Calculated properties

We ran DFT-PBE on B2 nickel monoaluminide (No. 221) and found that its volume is 12.1 Å³/atom. In experiments on it, the volume is 11.96 Å³/atom (diffraction).

When chalcopyrite AgInSe2 (I-42d) is calculated with MACE-MPA-0+D3(BJ) (machine-learned potential), the volume is 27.8 Å³/atom. As measured, it has a volume of 27.27 Å³/atom (diffraction).

When Sc3BPb (Pm-3m) is calculated with r²SCAN+rVV10, the volume is 20.4 Å³/atom. When it is measured, the volume is 19.75 Å³/atom (diffraction).

We ran DFT-PBE on SmNi2Si (Pnma) and found that its volume is 15.8 Å³/atom.

When orthorhombic NiCo₇ (No. 25) ((001) biaxial strain, ε = +1.5%) is calculated with DFT-r2SCAN, the volume is 10.8 Å³/atom.

We ran Tersoff (force field) on monoclinic ordered Si₀.₁₂₅Ge₀.₈₇₅ (No. 8) and found that its volume is 22.3 Å³/atom.

When cubic BN (boron nitride) (No. 216) (at 3 GPa) is calculated with SevenNet-l3i5 (machine-learned potential), the volume is 5.9 Å³/atom. Experiment gives BN (F-43m) at ambient pressure a volume of 5.91 Å³/atom (diffraction).

When tetragonal TaTiSr₂Se₆ (No. 123) is calculated with DFT-PBE, the volume is 26.1 Å³/atom.

When monoclinic ordered Ga₀.₇₅Al₀.₂₅N (No. 8) is calculated with GFN1-xTB (tight binding), the volume is 12.8 Å³/atom.

We ran Stillinger-Weber (force field) on monoclinic ordered HgSe₀.₄Te₀.₆ (No. 8) and found that its volume is 31.4 Å³/atom.

When α-PbO2-type magnesium dihydride ((001) biaxial strain, ε = +2%) is calculated with DFT-PBEsol, the volume is 10.1 Å³/atom. When unstrained MgH2 (P42/mnm) is measured, the volume is 10.27 Å³/atom (diffraction).

When trigonal ordered ZnS₀.₅Se₀.₅ (No. 156) (P3m1 ordering, 12% unlike pairs) is calculated with DFT-PBE, the volume is 21.9 Å³/atom.

We ran DFT-PBE on wurtzite magnesium sulphide and found that its volume is 23.1 Å³/atom. As measured, MgS (Fm-3m) has a volume of 17.61 Å³/atom (diffraction).

When tetragonal ordered NaTa₀.₅Nb₀.₅O₃ (No. 123) is calculated with PET-OMAD-S (machine-learned potential), the volume is 12.3 Å³/atom.

We ran DFT-PBE on orthorhombic Ni₄IrSi₁₀ (No. 71) and found that its volume is 13.8 Å³/atom.

When orthorhombic SnWSe₄ (No. 31) is calculated with DFT (LDA), the volume is 23.4 Å³/atom.

We ran rigid-ion Morse (force field) on monoclinic ordered Ge₀.₅Si₀.₅O₂ (No. 12) and found that its volume is 8.9 Å³/atom.

When orthorhombic Zr₂HfLi (No. 25) (at 4.5 GPa) is calculated with CHGNet 0.3.0 (machine-learned potential), the volume is 20.4 Å³/atom.

When orthorhombic ordered Zr₀.₅Ti₀.₅CrFe (No. 38) ((010) biaxial strain, ε = -1%) is calculated with PET-OMat-S (machine-learned potential), the volume is 13.5 Å³/atom.

When trigonal NiCo₇Fe₂ (No. 156) ((0001) biaxial strain, ε = +4.5%) is calculated with DFT-PBE, the volume is 11.7 Å³/atom.

We ran rigid-ion Morse (force field) on anatase-type stannic oxide (uniaxial strain ε = +1% along [001]) and found that its volume is 13.3 Å³/atom. Measurements on unstrained SnO2 (P42/mnm) find a volume of 11.91 Å³/atom (diffraction).

We ran DFT-PBE on orthorhombic ordered Zr₀.₂₅Ti₀.₇₅O₂ (No. 21) and found that its volume is 12.4 Å³/atom.

We ran PET-OMat-S (machine-learned potential) on hexagonal InTiScC (No. 187) and found that its volume is 16.8 Å³/atom.

We ran DFT-PBE on InGaPSb (R3m) (-1.6% uniaxial strain along [0001]) and found that its volume is 28.2 Å³/atom.

When tetragonal Co₂YLiF₈ (No. 97) is calculated with PBE+U, the volume is 12.0 Å³/atom.

We ran CHGNet 0.3.0+D3(BJ) (machine-learned potential) on monoclinic Al₂Se₃ (aluminium selenide) (No. 12) and found that its volume is 21.9 Å³/atom. Experiment gives Al2Se3 (Cc) a volume of 24.63 Å³/atom (diffraction).

We ran PBE+D3(BJ) on monoclinic ordered WS₀.₇₅Se₁.₂₅ (No. 8) and found that its volume is 18.9 Å³/atom.

When orthorhombic AlB₃N₄ (No. 25) (at 1.5 GPa) is calculated with GFN1-xTB (tight binding) (remark: doubtful: it relaxed to a cell whose proportions differ from the given one's by over 8%), the volume is 10.5 Å³/atom.

We ran SevenNet-l3i5 (machine-learned potential) on tetragonal zirconium oxide and found that its volume is 11.7 Å³/atom. In the lab, ZrO2 (P42/nmc) shows a volume of 11.13 Å³/atom (diffraction).

We ran PBE+D3(BJ) on monoclinic As₂SeTe₂ (No. 12) and found that its volume is 25.6 Å³/atom.

When NiAs-type SnPt (uniaxial strain ε = -1% along [112̄0]) is calculated with DFT-PBEsol, the volume is 20.0 Å³/atom. When unstrained SnPt (P63/mmc) is measured, the volume is 19.91 Å³/atom (diffraction).

When Fe5Co2Pt2Ni (P4/mmm) (-2% uniaxial strain along [110]) is calculated with DFT-PBEsol, the volume is 11.9 Å³/atom.